DFT results

At the r²SCAN level, orthorhombic PdPt2AgO6 (Cmmm) (biaxial ε∥ = +0.8%, (001) plane) shows an electronic DOS in a window of about ±0.2 eV centered on the Fermi energy of 0.388 states/eV per atom, an energy relative to the unstrained structure of 1.518 meV/atom and a mean in-plane stress (negative in compression) of 2.765 GPa. According to MACE-MPA-0 (machine-learned potential), tetragonal Cu6SbVTe8 (P-4m2) has a formation enthalpy of -0.10 eV per atom. At the HSE06+BSE level, monoclinic Na2AuGaF6 (C2/m) (biaxial ε∥ = +0.5%, (100) plane) shows an Eb (lowest direct exciton) of 3.169 eV. According to r²SCAN, In3Ga3AsSb5 (Pmm2) has a calculated energy gap of 0.00 eV. According to B3LYP, As2Se3 (C2/m) (at 4.5 GPa) has a calculated energy gap of 1.15 eV. Experimentally, As2Se3 (amorphous) at ambient pressure has an optical gap of 1.76 eV (298 K, Tauc gap). According to HSEsol, tetragonal AgAlSe2 (P-4m2) (biaxial ε∥ = +1.5%, (001) plane) has a calculated energy gap of 1.63 eV. In the lab, unstrained AgAlSe2 (chalcopyrite, I-42d) shows a band gap of 2.55 eV. According to DSH, tetragonal BeMnS2 (I-42d) (under 4.5 GPa pressure) has a strong-absorption onset (α = 10 μm⁻¹) of 5.035 eV, a reflectivity at 589 nm of 15.06 %, a refractive index at 589 nm of 2.268, an absorption index k at 589 nm of 0.000, a refractive index at 193 nm of 2.124 and an absorption index k at 193 nm of 0.783. At the r²SCAN level, tetragonal Sr2IrO4 (P4/mmm) (biaxial ε∥ = -1%, (100) plane) shows a c lattice constant of 3.357 Å, a D_calc of 6.315 g/cm³, an average nearest-neighbor distance of 2.125 Å, a minimum first-shell distance around Ir of 1.912 Å, a distance from iridium to the furthest atom in its first coordination sphere of 1.912 Å and an ε⊥ (normal to the (100) plane) of 0.370 %. At the SevenNet-0 (machine-learned potential) level, orthorhombic MgAg2TeSe4 (Imma) (biaxial ε∥ = +0.5%, (010) plane) shows an energy relative to the unstrained structure of 0.202 meV/atom and a mean in-plane stress (negative in compression) of 0.278 GPa. According to r²SCAN, tetragonal FeCo5Al4 (P4/mmm) (under 5 GPa pressure) has a magnetization M of 0.55 μB/atom. According to PET-OMat-S+D3(BJ) (machine-learned potential), Xe (Fmmm) has an energy with respect to the hexagonal close-packed structure of 12.97 meV/atom. At the MACE-MPA-0 (machine-learned potential) level, tetragonal LaCoPb (P4/nmm) shows a mean atomic volume of 25.5 Å³ per atom. According to B1WC, Bi2Sb2STe5 (P2/m) (+1.5% biaxial strain in the (001) plane, other dimensions held) has a calculated lowest direct band-gap energy E_dir of 0.626 eV. According to r2SCAN+rVV10, monoclinic PtSi2O4 (P21/c) (-1% axial strain in the [100] direction) has a distance from oxygen to the furthest atom in its first coordination sphere of 2.194 Å and a mean ε_trans of 0.317 %. At the r²SCAN level, YAlGeO5 (Pbam) (+3.38% shear strain between [100] and [001]) shows a calculated energy gap of 4.73 eV. According to HSE, hexagonal KZnAs (P63/mmc) has a calculated energy gap of 1.09 eV. At the PET-OMat-S (machine-learned potential) level, cubic Pt7Pd (Fm-3m) (under 3 GPa pressure) shows a mean atomic volume of 15.4 Å³ per atom. At the GGA-PBEsol level, NaZn2AlSe4 (I-42m) shows a bulk modulus K of 51 GPa. At the GGA-PBEsol level, wurtzite HgTe shows an energy per atom referenced to the P63/mmc structure of -141.4 meV/atom. At the AM05 level, orthorhombic MgNi2 (Pnma) shows an electronic DOS in a window of about ±0.4 eV centered on the Fermi energy of 1.065 states/eV per atom. At the MACE-MPA-0+D3(BJ) (machine-learned potential) level, HfPt2S6 (P-31m) shows a lowest Γ-point phonon frequency excluding acoustic modes (imaginary reported as negative) of -47.03 cm⁻¹. According to HSE, monoclinic Cd3Zn3SeTe5 (P2/m) (under 3 GPa pressure) has a calculated energy gap of 0.00 eV. According to GGA-PBEsol, Ti2As (Pnma) has a formation enthalpy of -0.92 eV per atom. At the PBEsol+SOC level, tetragonal SmTeF (P4/nmm) shows an electronic DOS in a window of about ±0.2 eV centered on the Fermi energy of 2.768 states/eV per atom, a maximum atom-resolved spin moment of 5.264 μB and a largest absolute orbital contribution to an atom's magnetic moment of 2.039 μB. At the N12 level, cubic MnHg3Se4 (P-43m) (biaxial ε∥ = +1%, (111) plane) shows an energy relative to the unstrained structure of 1.217 meV/atom and a mean in-plane stress (negative in compression) of 0.802 GPa. At the rVV10 level, triclinic C26H12F6N2S4 (P-1) shows a cell parameter a of 6.034 Å, a lattice parameter b of 8.068 Å, a c lattice constant of 23.23 Å, a D_calc of 1.789 g/cm³ and an average nearest-neighbor distance of 1.265 Å. Experiment gives it a = 6.051, b = 8.183, c = 23.268 Å (single crystal, single-crystal X-ray diffraction, on the paper's own axes). At the MACE-MPA-0 (machine-learned potential) level, triclinic Be2AlGaSi2P6 (P1) shows a lowest Γ-point phonon frequency excluding acoustic modes (imaginary reported as negative) of 104.2 cm⁻¹. According to GGA-PBEsol, tetragonal Sr2HfPt4Ga3 (P-4m2) has an electronic DOS in a window of about ±0.2 eV centered on the Fermi energy of 0.540 states/eV per atom. At the N12-SX level, monoclinic VSnPtS6 (Cm) shows a maximum atom-resolved spin moment of 0.974 μB. At the SevenNet-l3i5 (machine-learned potential) level, tetragonal PdNiSn4 (P4/mmm) (+1.5% axial strain in the [001] direction) shows an energy relative to the unstrained structure of 0.968 meV/atom and a σ_uniaxial (tensile > 0) of 0.930 GPa. According to r2SCAN+rVV10, Nb3Pd4Si4 (Immm) (on the lattice of Zr3Pd4Si4) has an electronic DOS in a window of about ±0.4 eV centered on the Fermi energy of 0.546 states/eV per atom. At the HSE level, monoclinic Pt6Mn5Fe (C2/m) (remark: not the ground state) shows an electronic DOS in a window of about ±0.4 eV centered on the Fermi energy of 0.306 states/eV per atom, a spin polarization ratio near the Fermi energy of -17.92 % and a maximum atom-resolved spin moment of 4.250 μB.